evGW@r²SCAN run on tetragonal magnesium telluride (P42/mnm, no. 136), under 1 GPa finished: computed band gap = 4.51 eV; vs observed: MgTe (F-43m) at ambient pressure: band gap = 3.67 eV (2 K)
PBEsol+DMFT run on Ni5SiP (P4/mmm) finished: largest persistent d-electron local moment in the paramagnet = 0.048 Bohr magnetons, maximum short-time (τ = 0) d-shell moment = 0.992 Bohr magnetons, quasiparticle mass enhancement = 1.287
DFT-LDA run on monoclinic aluminum niobate, +2% isotropic strain within the (001) plane finished: E_strained − E_unstrained = 11.23 meV atom⁻¹, average in-plane stress (tensile positive) = 7.479 GPa
r2SCAN meta-GGA run on tetragonal Fe2Co (I4/mmm, no. 139), under 12 GPa finished: cell parameter a = 2.783 Å, cell length c = 8.444 Å, mass density = 8.662 g/cm^3, ⟨d_NN⟩ = 2.406 Å, shortest Co nearest-neighbour distance = 2.406 Å, maximum first-shell Co–neighbour separation r_max = 2.406 Å
MS1 run on full-Heusler ScCo2Sn, +3% isotropic strain within the (001) plane finished: DOS within ~0.2 eV of E_F = 0.954 states/eV per atom, avg. Fermi velocity v_F = 2.649 10⁵ m/s, spin polarization P close to the Fermi level = -49.47 %, max. atomic spin moment m_s = 1.233 Bohr magnetons; vs observed: unstrained ScCo2Sn (Fm-3m): ordered moment = 0.55 μB (for Co, magnetization at 5 K)
SevenNet-l3i5 (machine-learned potential) run on tetragonal hafnium diarsenide (P4/nmm, no. 129) finished: atomic volume = 19.0 A^3/atom
optB88-vdW run on rhombohedral Sn3TeSe8 (R-3m, no. 166) finished: computed band gap = 0.00 eV
PET-OMat-S (machine-learned potential) run on hexagonal InGaO3 (P63/mmc, no. 194) finished: atomic volume = 12.0 A^3/atom; vs observed: volume = 11.42 Å³/atom (diffraction)
r2SCAN meta-GGA run on orthorhombic ZrSc (Pmma, no. 51), m/n superlattice, m = 1, n = 1 finished: mean separation ⟨d⟩ between scandium and its 12 closest neighbors = 3.230 Å
GFN1-xTB (tight binding) run on rhombohedral B4PAs2Sb (R3m, no. 160), -0.5% isotropic strain within the (11-20) plane finished: E_strained − E_unstrained = 0.764 meV atom⁻¹, average in-plane stress (tensile positive) = -1.815 GPa
HSE06 hybrid DFT run on FrMnBr2Cl (Cmcm) (remark: not the ground state) finished: mean separation ⟨d⟩ between bromine and its 2 closest neighbors = 2.717 Å
DFT-LDA run on trigonal V6GeSn5 (P3m1, no. 156) (remark: doubtful) finished: computed band gap = 0.00 eV